DFT results

Experimentally, Th3Co3Sb4 (I-43d) has a volume of 21.93 Å³/atom (diffraction). Th3Co3Sb4 (space group I-43d, #220) was studied in r2SCAN meta-GGA, where its average volume per atom equals 22 Å^3/atom.
LaCo2Sb2 (space group P4/nmm) was studied in r2SCAN meta-GGA, where its bare Drude plasma energy equals 3.65 eV, its minimum principal-axis bare plasma energy ħω_p,min equals 2.71 eV, its energy of the lowest-lying plasmon equals 15.17 eV, its solar-weighted absorptance of an optically thick sample equals 51 %, its luminous transmittance of a 10 nm thick film equals 35 % and its hyperbolic bandwidth equals 0.00 eV.
YMoN3 (space group P2_1/m, #11) was studied in r2SCAN meta-GGA, where its average volume per atom equals 16 Å^3/atom.
BaSrCa2Au (space group P4/mmm) was studied in r2SCAN meta-GGA, where its bulk modulus K equals 22 GPa.
Within r2SCAN meta-GGA, Sc2Ni2Pt (space group P4/mbm, #127) is found to have an absorptive part of the interband relative permittivity at 3 eV of 13 and an absorptive part of the interband relative permittivity at 5 eV of 9.2.
Within r2SCAN meta-GGA, CaNiIn6 (space group P4/mmm) is found to have a colour parameter L* of 85, a CIELAB a* (+ red, − green) of 0.00, a color parameter b* of -2 and a C* of 2.
Mg4Ir3Zn (space group I4/mmm, #139) was studied in r2SCAN meta-GGA, where its density of states at the Fermi level with spin-orbit coupling equals 0.28 per eV per atom and its cohesive energy with SOC equals 3.75 eV atom⁻¹.
Within r2SCAN meta-GGA, the 237Np Mössbauer spectrum of La2NpTaN6 (space group P21/c) is found to have a Np Mössbauer shift δ (w.r.t. NpAl2) of -74 mm/s.
Rh6IrCu (space group C2/m, #12) was studied in r2SCAN meta-GGA, where its average volume per atom equals 14 Å^3/atom.
lanthanum monoantimonide (space group P4/mmm, #123) was studied in r2SCAN+rVV10, where its N_5d(EF) of La in states/(eV·La atom) equals 0.43, its N_4f(EF) of La in states/(eV·La atom) equals 0.046, its N_5s(EF) of Sb in states/(eV·Sb atom) equals 0.012 and its N_5p(EF) of Sb in states/(eV·Sb atom) equals 0.14.
Within r2SCAN+rVV10, Tc2O3Br4 (space group C2/m, #12) is found to have an ωp of 2.63 eV, an RMS Fermi velocity of 7.35 ×10⁵ m/s, a ρ0λ product of 52.2 ×10⁻¹⁶ Ω m², a plasma frequency along the direction where it is lowest of 0.05 eV, a ħω_p (max) of 4.55 eV and a resistivity–mean free path product along the best axis of 17.4 ×10⁻¹⁶ Ω m².
Within r2SCAN meta-GGA, mottramite (lead copper vanadate hydroxide) is found to have a hole mass parallel to the c-axis of 4.9 m0, a hole effective mass along [010] of 6.3 m0 and a hole effective mass along a of 7.1 m0.
Within r2SCAN meta-GGA, LaCuGeF (space group P4/nmm, #129) is found to have a reflectivity (450 nm) of 41 %, a reflectivity (550 nm) of 48 %, a reflectivity (633 nm) of 38 % and a reflectivity (650 nm) of 38 %.
Within r2SCAN+rVV10 shifted to the HSE06 gap, MgBr2·9H2O (space group C2/c) is found to have a refractive index for 589 nm light polarised parallel to the b-axis of 1.54, an index of refraction at 589 nm approximately perpendicular to the bc-plane of 1.55 and a refractive index at 589 nm at 5° to the c axis of 1.58.
4H-barium rhodate was studied in r2SCAN meta-GGA, where its total magnetic moment per atom equals 0.2 μB per atom.
Li6NI3 (space group I4/m, #87) was studied in r2SCAN+SOC, where its hole-band spin splitting equals 0.00 meV, its valence-band spin-splitting coefficient α equals 0.00 eV Å, its conduction-band spin splitting equals 0.00 meV and its k-linear conduction-band spin-splitting coefficient equals 0.00 eV Å.
The Mössbauer signal from 193Ir nuclei in Mo2Ir3Zn (space group P4/mmm, #123) was studied in r2SCAN meta-GGA, where its ⟨δ⟩ relative to Ir metal equals 0.65 mm/s.
In experiments on Eu2SiO4 (P21/c), the band gap is 2.5 eV (295 K, optical absorption edge). Within HSE06 hybrid DFT, Eu2SiO4 (space group P21/c) is found to have a computed energy gap of 2.5 eV.
Within r2SCAN meta-GGA, ScPtP (space group P-6m2, #187) is found to have a number of electrons in occupied 3d states per Sc atom of 1.8, a scandium 3d band centre (filled states only, Fermi level at zero) of -2.60 eV, a number of electrons in occupied 5d states per Pt atom of 8.9, a platinum 5d band centre (filled states only, Fermi level at zero) of -4.27 eV, a number of electrons in occupied 3p states per P atom of 3.9 and a phosphorus 3p band centre (filled states only, Fermi level at zero) of -4.42 eV.
Rb4NaCd3F12 (space group Im-3m, #229) was studied in r2SCAN meta-GGA, where its reflectivity (450 nm) equals 1 %, its reflectivity (550 nm) equals 4 %, its reflectivity (633 nm) equals 4 % and its reflectivity (650 nm) equals 4 %.
Within r2SCAN+rVV10, neodymium monobismuthide (space group Fm-3m, #225) is found to have a wavelength of the dip in R(λ) of 630 nm and a reflectivity at the bottom of the spectral dip of 40 %.
Within r2SCAN+U+rVV10, KSrMnBr5 (space group C2/c, #15) is found to have an electric field gradient Vzz at K of 1.89 ×10²¹ V/m², an electric field gradient asymmetry η at the potassium nucleus of 0.28, a magnitude of CQ(K) of 2.76 MHz, a highest nuclear quadrupole resonance frequency of potassium of 1.40 MHz, an electric field gradient Vzz at Sr of -5.21 ×10²¹ V/m² and an electric field gradient asymmetry η at the strontium nucleus of 0.24.
Within r2SCAN+rVV10, Tl3Pr2AcS6 (space group C2/m) is found to have an electric field gradient Vzz at Ac of 13.8 ×10²¹ V/m² and an electric field gradient asymmetry η at the actinium nucleus of 0.16.
Within r2SCAN shifted to the HSE06 gap, Na2YHgF8 (space group P-1, #2) is found to have a computed absorption onset relative to the band gap of 0.08 eV, a direct absorption onset at α = 10 μm⁻¹ of 2.63 eV, an α_direct at λ = 589 nm of 0.00 per μm and a η_max of an ideal 0.5 μm thick solar cell (direct transitions only) of 14.9 %.
CaU3P4 (space group Cmmm) was studied in r2SCAN meta-GGA, where its absorptive part of the interband relative permittivity at 3 eV equals 9.5 and its absorptive part of the interband relative permittivity at 5 eV equals 6.6.
Within r2SCAN+U+rVV10, KCaVCl6 (space group P-31c, #163) is found to have an electric field gradient Vzz at Cl of 8.60 ×10²¹ V/m², an electric field gradient asymmetry η at the chlorine nucleus of 0.49, a magnitude of CQ(Cl) of 17.0 MHz and a highest nuclear quadrupole resonance frequency of chlorine of 8.84 MHz.
Within r2SCAN meta-GGA, CsLiTiO3 (space group Cmcm, #63) is found to have a formation energy from the elements of -2.7 eV atom⁻¹.
Na3Sc3PaSe8 (space group R-3m, #166) was studied in r2SCAN+rVV10, where its magnitude of ms(Pa) with SOC equals 0.82 μ_B.
Within r2SCAN meta-GGA, CaMgCu2 (space group Pnma, #62) is found to have a magnitude of CQ(Mg) of 3.94 MHz and a highest nuclear quadrupole resonance frequency of magnesium of 1.14 MHz.
Within r2SCAN meta-GGA, PrNdO2S (space group P3m1, #156) is found to have an electron effective mass of 0.67 m0.
Zr2Cu2Ga (space group Immm, #71) was studied in r2SCAN meta-GGA, where its absorptive part of the interband relative permittivity at 3 eV equals 9.1 and its absorptive part of the interband relative permittivity at 5 eV equals 9.4.
CaLa2PdO6 (space group P2_1/c, #14) was studied in r2SCAN+SOC, where its hole-band spin splitting equals 0.00 meV, its valence-band spin-splitting coefficient α equals 0.00 eV Å, its conduction-band spin splitting equals 0.00 meV and its k-linear conduction-band spin-splitting coefficient equals 0.00 eV Å.